First-principles data

Compound & Symmetry & System & Theory & Remark & Result & lab value \\
\hline
SiC (silicon carbide) & P-6m2 & - & non-SCC DFTB (tight binding) & - & average volume per atom 11.6 Å³ per atom & SiC (R3m): volume 10.33 Å³/atom (diffraction) \\
LaCo2B2 & I4/mmm & - & r²SCAN & - & unit-cell parameter a 3.583 angstrom; cell parameter along the c axis 10.26 angstrom; ρ 7.023 g/cm^3; average nearest-neighbour interatomic distance 2.194 angstrom; shortest center-to-vertex distance in the La coordination polyhedron 3.068 angstrom; longest La–X distance (X = first-shell neighbor) 3.583 angstrom & a = 3.61, c = 10.2 Å (ThCr2Si2 type, polycrystal, powder X-ray diffraction) \\
AlScTa2O8 & P2 & at 12 GPa & PBEsol & - & longest Al–X distance (X = first-shell neighbor) 1.947 angstrom; volume change -5.357 % & - \\
HfMoN & Pm & - & PET-OMat-S (machine-learned potential) & - & bulk modulus B 223 GPa & - \\
Mo & Im-3m & - & PBE & - & stiffness matrix element C44 101.2 GPa; Poisson's ratio (Hill) 0.302; longitudinal acoustic velocity (polycrystalline average) 6.408 km s⁻¹; transverse sound velocity vt of the polycrystalline aggregate 3.414 km s⁻¹; Debye temperature (elastic) 452.9 K & C44 110 GPa (single crystal, 293 K, ultrasonic), Poisson's ratio 0.307, longitudinal speed of sound 6475 m/s (293 K), transverse speed of sound 3350 m/s (298 K), Debye temperature 380 K (bcc, mean value) \\
SnPS3 & C2/m & - & rev-vdW-DF2 & - & E_form -0.41 eV atom⁻¹ & - \\
In2AsSb & R3m & +2% uniaxial strain along [1-100] & PBE & - & E_strained − E_unstrained 2.003 meV atom⁻¹; uniaxial tensile stress (negative in compression) 1.046 GPa & - \\
SnGe3HfSiAs8 & Pm & - & WC & doubtful: it includes the strain energy of another functional's geometry & E_form 0.13 eV atom⁻¹ & - \\
AlF3 (aluminum fluoride) & Pm-3m & -2% isotropic strain within the (001) plane & vdW-DF-cx & - & electron effective mass 0.57 mₑ & - \\
Nb2NiCo3 & P6_3/mmc & - & PBEsol & - & E_form -0.20 eV atom⁻¹ & - \\
Mo2Co & Fm-3m & at 8 GPa & EAM (force field) & - & average volume per atom 16.3 Å³ per atom & - \\
Hf4Si3Ge & P2/m & - & PET-MAD-S 1.6 (machine-learned potential) & - & Hill-averaged shear modulus GH 43.56 GPa; VRH-averaged elastic modulus E 116.3 GPa; Poisson's ratio (Hill) 0.335; longitudinal acoustic velocity (polycrystalline average) 4.164 km s⁻¹; transverse sound velocity vt of the polycrystalline aggregate 2.073 km s⁻¹; Debye temperature (elastic) 265.1 K & - \\
NbHfC2 & R-3m & - & PW91 & - & D(E) averaged from about 0.2 eV below to about 0.2 eV above EF 0.326 states/eV per atom; mean Fermi velocity ⟨vF⟩ 6.189 10⁵ m/s & - \\
Ni6ZnAlC2 & P4/mmm & - & MACE-MPA-0 (machine-learned potential) & - & bulk modulus B 182 GPa & - \\
CaHoPd2 & Fm-3m & -1.5% isotropic strain within the (001) plane & PBEsol & not the ground state & total magnetic moment per atom 0.91 μB per atom & - \\
FeNiB2 & Pmc2_1 & - & PBE & - & unit-cell parameter a 3.052 angstrom; cell parameter along the b axis 3.936 angstrom; cell parameter along the c axis 5.261 angstrom; ρ 7.155 g/cm^3; average nearest-neighbour interatomic distance 1.959 angstrom; shortest center-to-vertex distance in the Ni coordination polyhedron 2.096 angstrom & - \\